Computed values

DFT-PBE predicts that ordered Ti<sub>1.5</sub>Hf<sub>1.5</sub>N<sub>4</sub> [Imm2] (remark: without LO-TO splitting) has a highest zone-center phonon frequency of 811 cm-1.

vdW-DF-C09 gives CsRbH2 [P4/mmm] (remark: without LO-TO splitting) a highest zone-center phonon frequency of 744 cm-1.

DFT-PBE gives wurtzite magnesium telluride [P6<sub>3</sub>mc] (ε<sub>biax</sub> = +2% in the (0001) plane, all other strains zero) (remark: without LO-TO splitting) a highest zone-center phonon frequency of 242 cm-1.

WC gives aluminum diboride [P6/mmm] (ε<sub>biax</sub> = +2.25% in the (10-10) plane, all other strains zero) (remark: without LO-TO splitting) a highest zone-center phonon frequency of 978 cm-1. In the lab, unstrained AlB2 (hexagonal AlB2-type, P6/mmm) shows a highest zone-centre phonon of 980 cm⁻¹ (Raman scattering).

DFT-PBEsol gives AgNaCl2 [R-3m] (remark: without LO-TO splitting) a highest zone-center phonon frequency of 186 cm-1.

DFT-PBEsol predicts that cubic SrF2 [Fm-3m] (remark: without LO-TO splitting) has a highest zone-center phonon frequency of 283 cm-1. Experiment gives it a highest zone-centre phonon of 383 cm⁻¹ (fluorite, 300 K).

PET-OMAD-S (machine-learned potential) gives a two-dimensional structure of SnSb<sub>2</sub>S<sub>2</sub>Te<sub>2</sub> (remark: without LO-TO splitting) a highest zone-center phonon frequency of 236 cm-1.

DFT-PBEsol gives YSc<sub>2</sub>Ga<sub>2</sub>N<sub>5</sub> [R-3m] (remark: without LO-TO splitting) a highest zone-center phonon frequency of 638 cm-1.

DFT-PBEsol gives ordered Sn<sub>0.25</sub>Si<sub>0.75</sub> [P-4m2] (remark: without LO-TO splitting) a highest zone-center phonon frequency of 454 cm-1.

DFT-PBEsol gives InGaPAs [R3m] (remark: without LO-TO splitting) a highest zone-center phonon frequency of 315 cm-1.

RPBE predicts that FeRu [P4/mmm] (remark: doubtful; without LO-TO splitting) has a highest zone-center phonon frequency of 149 cm-1.

SevenNet-0 (machine-learned potential) predicts that SrAl<sub>2</sub>HfO<sub>6</sub> [I-42m] (remark: without LO-TO splitting) has a highest zone-center phonon frequency of 746 cm-1.